| compound | symmetry | system | theory | result | observed |
|---|---|---|---|---|---|
| Fe3V2O8 | P-1 | - | r2SCAN+U | density ρ 4.63 g/cm3; energy relative to the most stable decomposition products 81 meV per atom | - |
| triclinic PbK4O4 | #2 | - | the learned potential PET-MAD, at its own relaxed structure and not DFT's | MLIP-relaxed volume 20.85 A^3/atom; MLIP formation energy of the MLIP-relaxed structure -1.422 eV atom⁻¹; ML-predicted energy above hull at the ML-relaxed geometry -58 meV per atom | - |
| monoclinic BiLuBa2O6 | #12 | - | PBE | calculated direct band gap 1.69 eV | - |
| orthorhombic AgCs2F6 | #63 | - | PBEsol | volume 19.0 A^3/atom | - |
| trigonal PbGeTeO6 | #149 | - | r2SCAN | formation energy per atom -1.44 eV atom⁻¹ | - |
| RbNaTa2O6 | Fm-3m | - | r2SCAN | density ρ 7.40 g/cm3; energy relative to the most stable decomposition products 33 meV per atom; atomization energy per atom 6.32 eV atom⁻¹ | - |
| Rb2LiIrF6 | Fm-3m | gap: HSE06, wavelength: 589, thickness: 500 | r2SCAN with independent particles and HSE06's gap, at long wavelengths | index of refraction n(λ → ∞) at the independent-particle level 1.58; long-wavelength birefringence in the independent-particle approximation 0.000 | - |
| tetragonal MnYPO | #129 | - | r2SCAN | max. atomic moment 3.57 μB; volume magnetization μ0M 0.00 T; E(lowest non-FM order) − E(FM) -472 meV per magnetic atom | - |
| monoclinic Ti2SrBaO6 | #8 | - | r2SCAN | density ρ 5.55 g/cm3; atomization energy per atom 6.45 eV atom⁻¹ | - |
| TlSbSe2 | P21/c | - | r2SCAN+rVV10 | volume 30.3 A^3/atom | TlSbSe2 (Cmmm): volume = 28.21 Å³/atom (diffraction) |
| orthorhombic Au2PbBaSe4 | #23 | - | r2SCAN+rVV10 | magnetic moment per atom 0.00 Bohr magnetons per atom | - |
| tetragonal OsMn2K4As4 | #121 | - | r2SCAN+rVV10 | density ρ 4.50 g/cm3; atomization energy per atom 3.28 eV atom⁻¹ | - |